With rSCAN, we obtain for trigonal Ca$_2$Al$_2$Te$_5$ in P$\bar{3}$m1 a calculated bandgap energy of 0.77 eV. Calculations on orthorhombic InGa$_3$Al$_2$N$_6$ in C222 with r²SCAN yield a directional harmonic mean hole mass ⟨1/m$_h$*⟩⁻¹ of 0.475 m₀. With PBEsol, we obtain for Mn4Fe2PtNi3 in P4mm a near-Fermi-level density of states (DOS, window half-width ≈ 0.2 eV) of 1.116 states/eV per atom, a spin polarization near E$_F$ of 46.75 % and a maximum local spin moment of 3.098 μ_B. With PBEsol, we obtain for orthorhombic RuCoNi$_2$ in Imm2 (-0.75% uniaxial strain parallel to [001]) a near-Fermi-level density of states (DOS, window half-width ≈ 0.2 eV) of 1.523 states/eV per atom, an average Fermi velocity of 2.174 10⁵ m/s, a spin polarization near E$_F$ of -10.01 %, a maximum local spin moment of 1.500 μ_B, a strain-induced change in total energy of 0.746 meV/atom and a uniaxial stress σ (positive in tension) of -2.280 GPa. Calculations on KHSe in P21/m (on the lattice of RbHSe) with PBE0 yield a Debye temperature derived from elastic moduli of 134.4 K. With r2SCAN+SOC, we obtain for monoclinic Cu$_3$Ag$_3$Sn$_2$Bi$_2$ in Pm a formation energy from the elements of 0.17 eV/atom. With r²SCAN, we obtain for trigonal Mg$_2$SiO$_4$ in P$\bar{3}$m1 (-0.75% uniaxial strain parallel to [1$\bar{1}$00]) a lattice parameter a of 5.897 Å, a c-axis lattice parameter of 4.778 Å, a calculated density of 3.231 g/cm3, an avg. NN distance r$_{NN}$ of 1.764 Å, a minimum first-shell distance around O of 1.616 Å and a largest O–ligand distance in the first coordination shell of 1.656 Å. Measurements on unstrained Mg2SiO4 (Pnma) find a density of 3.2 g/cm³ (theoretical density). Calculations on orthorhombic LaYScGaC in Pmmm (biaxially strained by -1.6% in the (001) plane) with PBEsol yield a mean atomic volume of 21.5 Å3/atom. With PBEsol+DMFT, we obtain for trigonal NaInMoF$_6$ in P312 (in the NaInTiF$_6$ lattice) a maximum long-time d-shell magnetic moment in the paramagnetic phase of 2.733 μ_B and a largest instantaneous d-shell moment m$_{inst}$ of 2.876 μ_B. With PBEsol, we obtain for C4O6 in P21/c (remark: doubtful) a directional harmonic mean hole mass ⟨1/m$_h$*⟩⁻¹ of 5.397 m₀. With PET-MAD-S 1.6 (machine-learned potential), we obtain for monoclinic SrWF$_6$ in C2/m (remark: doubtful: it relaxed to a cell whose proportions differ from the given one's by over 8%) a formation energy from the elements of -3.13 eV/atom. Calculations on orthorhombic ScBiO$_4$ in Cmmm (biaxially strained by +1% in the (010) plane) with MACE-MPA-0 (machine-learned potential) yield a mean atomic volume of 13.7 Å3/atom. With PBEsol, we obtain for tetragonal Fe$_4$Ir in I4/m (+2.4% biaxial strain parallel to (100), zero out-of-plane strain) (remark: doubtful) a strain-induced change in total energy of 18.22 meV/atom. With r²SCAN, we obtain for monoclinic CrAu$_5$ in C2/m a near-Fermi-level density of states (DOS, window half-width ≈ 0.4 eV) of 0.350 states/eV per atom and a maximum local spin moment of 3.933 μ_B. Calculations on trigonal TlGaSSe in P3m1 with LDA yield an elastic stiffness constant C$_{44}$ of 18.56 GPa and a Poisson's ratio (Hill) of 0.266. Calculations on HgF in I4/mmm with r2SCAN+rVV10 yield a mean atomic volume of 17.9 Å3/atom. When it is measured, the volume is 18.25 Å³/atom (diffraction). Calculations on tetragonal Ni$_2$BiCuIn$_8$ in P422 with rVV10 yield a calculated bandgap energy of 0.00 eV. With PBEsol, we obtain for monoclinic Al$_2$B$_4$As$_3$PSb$_2$ in Cm (-1.5% uniaxial strain parallel to [010]) a strain-induced change in total energy of 2.266 meV/atom and a uniaxial stress σ (positive in tension) of -2.769 GPa. With PBEsol, we obtain for HfTiFe3As2 in R3m a formation energy from the elements of -0.60 eV/atom. With PBEsol, we obtain for tetragonal Mn$_3$Ir in I4/mmm (biaxially strained by -1.2% in the (001) plane) a mean atomic volume of 11.3 Å3/atom. Calculations on tetragonal SnHgSe$_2$ in I$\bar{4}$2d with LDA yield an average electron effective mass of 0.37 m₀. Calculations on Ba3Ag2Sb4 in C2/m with HSE06 yield a calculated bandgap energy of 0.00 eV. Calculations on tetragonal CS$_2$ in P4$_2$/mnm with CHGNet 0.3.0+D3(BJ) (machine-learned potential) (remark: doubtful: it relaxed to a cell whose proportions differ from the given one's by over 8%) yield a mean atomic volume of 30.2 Å3/atom. With GW (G0W0 from r2SCAN), we obtain for trigonal ZrSe$_2$O$_6$ in P$\bar{3}$m1 a calculated bandgap energy of 6.10 eV. With SCAN+rVV10, we obtain for orthorhombic CaAgZnSi$_2$ in F222 (F222 atomic arrangement) (remark: doubtful: it includes the strain energy of another functional's geometry) a formation energy from the elements of -0.33 eV/atom. With HSE06, we obtain for triclinic PbCd$_2$ZnSe$_4$ in P1 a calculated density of 6.202 g/cm3, an avg. NN distance r$_{NN}$ of 2.578 Å, a lattice parameter a of 7.483 Å, a b of 8.144 Å and a c-axis lattice parameter of 8.292 Å. Calculations on K2TlScCl6 in P4/mmm with r²SCAN yield a near-Fermi-level density of states (DOS, window half-width ≈ 0.2 eV) of 0.152 states/eV per atom. With PBEsol, we obtain for monoclinic Nb$_{10}$PdPt in C2/m a near-Fermi-level density of states (DOS, window half-width ≈ 0.4 eV) of 0.905 states/eV per atom, a shear modulus (VRH average) of 70.85 GPa, a modulus of elasticity (Hill average) of 190.1 GPa, a Poisson's ratio (Hill) of 0.342, a longitudinal sound velocity v$_l$ (polycrystalline) of 5.418 km/s and a polycrystalline shear wave velocity of 2.658 km/s. With MACE-MPA-0 (machine-learned potential), we obtain for orthorhombic Y$_5$AsSe$_4$ in Immm a mean atomic volume of 24.2 Å3/atom. Calculations on rhombohedral Nb$_2$Fe$_3$Ni in R$\bar{3}$m (two-up, one-down spin sequence) with LDA (VWN) yield a net magnetization of 0.00 μB per atom. With r²SCAN, we obtain for monoclinic ScLu$_5$N$_6$ in C2/m a calculated direct gap E$_g$,dir of 0.909 eV. With PBEsol, we obtain for hexagonal Dy$_3$Li$_3$Si$_2$Ge in P$\bar{6}$2m a near-Fermi-level density of states (DOS, window half-width ≈ 0.2 eV) of 2.647 states/eV per atom, a spin polarization near E$_F$ of -89.26 % and a maximum local spin moment of 4.770 μ_B.